ZrV4Hf (F-43m, no. 216) (in the ZrV4W lattice) was studied in HSE06, where its theoretical band gap E_g equals 0.00 eV. antimony sulfoiodide (P3m1, no. 156) was studied in LAK, where its theoretical band gap E_g equals 1.88 eV. When SbSI (phase not stated) is measured, the band gap is 1.84 eV (indirect, microrods). BaMgO2 (Pnma) was studied in PBE0-1/3, where its theoretical band gap E_g equals 6.26 eV. Ga4GeAs2Se (I-42m, no. 121) was studied in LDA, where its theoretical band gap E_g equals 0.25 eV. Within HSE06, Hf2SiP3 (P-4m2, no. 115) is found to have a theoretical band gap E_g of 0.00 eV. Within HSE06, Zr4CdGa (I422) (+1% uniaxial strain along [110]) is found to have a theoretical band gap E_g of 0.00 eV. Within evGW@r2SCAN, Mg2Hg2Se3Te (P3m1, no. 156) (ε_biax = -1% in the (0001) plane) is found to have a theoretical band gap E_g of 0.88 eV. low cristobalite (silica) was studied in LDA, where its theoretical band gap E_g equals 5.43 eV. Experimentally, SiO2 (phase not stated) has a band gap of 9.0 eV (300 K). Within LDA, A15 molybdenum is found to have a theoretical band gap E_g of 0.00 eV. As measured, Mo (Im-3m) has a band gap of 0 eV (a metal, no gap). Within r2SCANh+SOC, rock-salt lead selenide (Fm-3m, no. 225) (6 GPa) (remark: doubtful: the gap is so narrow that the bands may be crossed or inverted) is found to have a theoretical band gap E_g of 0.14 eV. Experimentally, PbSe (NaCl type, Fm-3m) at ambient pressure has a band gap of 0.26 eV (at L). Within HISS, ZrRuAuZn (Pmmm, no. 47) is found to have a theoretical band gap E_g of 0.00 eV. BaCdPH (P63mc, no. 186) was studied in HSE06, where its theoretical band gap E_g equals 1.67 eV. Sr4Bi2O (I4mm, no. 107) was studied in HSE06, where its theoretical band gap E_g equals 1.45 eV. Cd2SSe (P-4m2) (+4.5% biaxial strain in the (110) plane, other dimensions held) was studied in B3LYP, where its theoretical band gap E_g equals 1.57 eV. RhIn2 (I4/mcm, no. 140) was studied in HSE06, where its theoretical band gap E_g equals 0.00 eV. Within HSE06, Mo3TiC2Ge2 (P3m1, no. 156) is found to have a theoretical band gap E_g of 0.00 eV.